formula	space group	system	functional	remark	result	expt.
AuAg	Fd3̄m	-	rSCAN	-	calculated bandgap energy 0.00 eV	-
Mn2CoIn	F-43m	-1% biaxial strain in the (111) plane	r2SCAN meta-GGA	not the ground state	density of states within about 0.2 eV of the Fermi energy 0.721 states/eV per atom; Fermi velocity averaged over the Fermi surface 3.296 10⁵ m/s; spin polarization around the Fermi energy -44.84 %; largest local spin magnetic moment μ_spin 3.780 Bohr magnetons; total energy per atom referenced to zero strain 1.717 meV per atom; average in-plane normal stress (+ tensile, − compressive) -2.119 GPa	-
CaSiN2	I-42d	-	GGA-PBEsol	-	static k value 15.0	-
TlAu₂Sb	R3̄m	-	GGA-PBEsol	without LO-TO splitting	highest optical phonon frequency at Γ 115 1/cm	-
MgMnNi₄Au₂N₂	I4/mmm	biaxially strained by -2% in the (100) plane	HSE03	not the ground state	calculated bandgap energy 0.00 eV	-
BaSr₂Ca₂Te₅	C2/m	-	HSE06 hybrid DFT	-	calculated bandgap energy 2.19 eV	-
Ru4Al3In9	P1	-1.2% biaxial strain in the (001) plane	r2SCAN meta-GGA	-	V/N 20.7 Å³ per atom	-
Ag₂GaBO₄	I4̄	-	PBEsol+D3	without LO-TO splitting	highest optical phonon frequency at Γ 882 1/cm	-
La2Pt4ZnAg3	C222	-1% biaxial strain in the (100) plane	r2SCAN meta-GGA	-	calculated bandgap energy 0.00 eV	-
Co₂Fe₃	C2/m	-	N12	-	density of states within about 0.2 eV of the Fermi energy 0.887 states/eV per atom; spin polarization around the Fermi energy -62.67 %; largest local spin magnetic moment μ_spin 2.499 Bohr magnetons	-
HgZn₃STe₃	P3m1	+2.4% biaxial strain parallel to (101̄0), zero out-of-plane strain	HSE06 hybrid DFT	-	calculated minimum direct band gap 0.399 eV; total energy per atom referenced to zero strain 11.29 meV per atom; average in-plane normal stress (+ tensile, − compressive) 2.531 GPa	-
orthorhombic copper germanium selenide	-	biaxially strained by -0.5% in the (001) plane	PET-MAD-S 1.6 (machine-learned potential)	-	V/N 21.5 Å³ per atom	unstrained Cu2GeSe3 (Cc): volume = 21.48 Å³/atom (293 K, diffraction)
Be₄CdZn₃Te₈	P3m1	-	GGA-PBEsol	-	B_0 52 GPa	-
Pb₅ZnS₃Se₃	R3	-	r2SCAN+rVV10+SOC	-	V/N 31.8 Å³ per atom	-
tetragonal barium lead oxide	-	biaxially strained by +2% in the (100) plane	r2SCAN+rVV10	-	total energy per atom referenced to zero strain 7.917 meV per atom; average in-plane normal stress (+ tensile, − compressive) 3.918 GPa	-
TiTa₂W₃	Cmm2	-	GGA-PBEsol	-	formation energy from the elements -0.01 eV/atom	-
Sc₄AgAl₃	I4/mmm	-	r2SCAN-L	-	V/N 19.4 Å³ per atom	-
MgCdZnO₃	Cm	-	GGA-PBEsol	-	electron effective mass m* 0.18 mₑ	-
MgB2SeS3	Cm	+2.25% biaxial strain in the (100) plane, other dimensions held	GGA-PBEsol	-	calculated minimum direct band gap 2.014 eV	-
MgYScHfO₆	R3	-	GGA-PBEsol	without LO-TO splitting	highest optical phonon frequency at Γ 661 1/cm	-
NaLiAu₂Pb₂Te₄	P2	uniaxially strained by -3% along [100], zero transverse strain	HSE06 hybrid DFT	-	mean NN distance 2.780 Å; distance from tellurium to the closest atom in its first coordination shell 2.584 Å; d_max from Te to its first coordination shell 2.586 Å	-
Sr₂GaBiO₆	C2/m	-	HSE06 hybrid DFT	-	electron effective mass m* 0.36 mₑ	-
InGa₂Al₂As₅	I4̄m2	uniaxial strain ε = +3% along [110]	r2SCAN meta-GGA	-	V/N 24.2 Å³ per atom	-
AgAl7	C2/m	on the lattice of CuAl7	GGA-PBEsol	-	room-temperature resistivity 5.6 micro-ohm cm	-
Zn₂In₃AlO₈	R3̄m	-	GGA-PBEsol	without LO-TO splitting	highest optical phonon frequency at Γ 613 1/cm	-
CaCu₂SiS₄	I4̄2m	uniaxial strain ε = +1.6% along [100]	GW (G0W0@r2SCAN)	-	calculated bandgap energy 2.70 eV	-
AgTlTe	Cmcm	-	GGA-PBEsol	-	formation energy from the elements -0.16 eV/atom	AgTlTe (Pnma): formation enthalpy = -64 kJ/mol (at 298 K, by electromotive force measurements)
HfZr₂SnO₈	P4̄2m	-	GGA-PBEsol	without LO-TO splitting	highest optical phonon frequency at Γ 704 1/cm	-
ZrSnSe2Te2	C2/m	-	PET-MAD-S 1.6 (machine-learned potential)	-	lowest zone-centre optic mode frequency (negative when imaginary) 38.34 1/cm	-
zinc silicon nitride	R3m	P = 6 GPa	GW (G0W0@r2SCAN)	-	calculated minimum direct band gap 2.397 eV	-
KBrCl2	R-3m	+4.5% shear strain between [1-100] and [0001]	GGA-PBEsol	-	lowest zone-centre optic mode frequency (negative when imaginary) 77.15 1/cm; ε_∞ (isotropic average) 2.626; directionally averaged long-wavelength refractive index 1.621	-
molybdenum mononitride	P6₃/mmc	uniaxial strain ε = +1.5% along [0001]	GGA-PBEsol	-	V/N 9.9 Å³ per atom	unstrained MoN (P63mc): volume = 10.01 Å³/atom (diffraction)